Simulation summary

Q: What does r²SCAN give for ordered Ge0.5Si2.5N4 (space group #82) ((100) plane strained biaxially by +4.5%, remaining dimensions unchanged) (remark: without LO-TO splitting)?
A: The top optical phonon is 857 cm⁻¹.

As measured, BaTiO3 (P4mm) at ambient pressure has a highest zone-centre phonon of 515 cm⁻¹ (single crystal, Raman).
Q: What does rigid-ion Morse (force field) give for tetragonal BaTiO3 (space group P4mm) (at 4 GPa) (remark: doubtful; without LO-TO splitting)?
A: The top optical phonon is 664 cm⁻¹.

Task: estimate the PET-MAD-S 1.6 (machine-learned potential) result for L12 LaPd3 (space group Pm-3m) (-3% biaxial strain in the (001) plane, other dimensions held) (remark: without LO-TO splitting).
Answer: top optical phonon 178 cm⁻¹

Task: estimate the PET-OMat-S (machine-learned potential) result for RuNiCu2 (space group #123) (remark: without LO-TO splitting).
Answer: top optical phonon 249 cm⁻¹

Q: What does MACE-MPA-0+D3(BJ) (machine-learned potential) give for In2SSe2 (space group P3m1) (remark: without LO-TO splitting)?
A: The top optical phonon is 263 cm⁻¹.

Q: What does PET-OMat-S (machine-learned potential) give for In2Te5 (diindium pentatelluride) (space group #87) (remark: without LO-TO splitting)?
A: The top optical phonon is 179 cm⁻¹.

Task: estimate the GGA-PBE result for CsLiH4SO5 (space group Cm) (-3% biaxial strain in the (001) plane) (remark: without LO-TO splitting).
Answer: top optical phonon 3316 cm⁻¹

In experiments on AlAs (F-43m), the highest zone-centre phonon is 363 cm⁻¹ (zinc blende, Raman).
Task: estimate the TPSS result for zinc-blende AlAs (space group F-43m) (remark: without LO-TO splitting).
Answer: top optical phonon 349 cm⁻¹

Experiment gives MoP (P-6m2) a highest zone-centre phonon of 409 cm⁻¹ (single crystal, Raman at room temperature).
Task: estimate the GGA-PBE result for MoP (space group I41md) (remark: without LO-TO splitting).
Answer: top optical phonon 434 cm⁻¹

Q: What does optB88-vdW give for FeSe (iron(II) selenide) (space group #129) (uniaxial strain ∥ [110]: +3%, transverse dimensions constant) (remark: doubtful; without LO-TO splitting)?
A: The top optical phonon is 344 cm⁻¹.

Q: What does GGA-PBE give for ordered RbCl0.8I0.2 (space group #123) (external pressure of 1 GPa) (remark: without LO-TO splitting)?
A: The top optical phonon is 169 cm⁻¹.

In experiments on unstrained HfSiO4 (I41/amd), the highest zone-centre phonon is 1018 cm⁻¹ (Raman spectroscopy).
Task: estimate the GGA-PBE result for HfSiO4 (hafnium silicate) (space group #216) ((001) plane strained biaxially by -2.25%, remaining dimensions unchanged) (remark: without LO-TO splitting).
Answer: top optical phonon 1127 cm⁻¹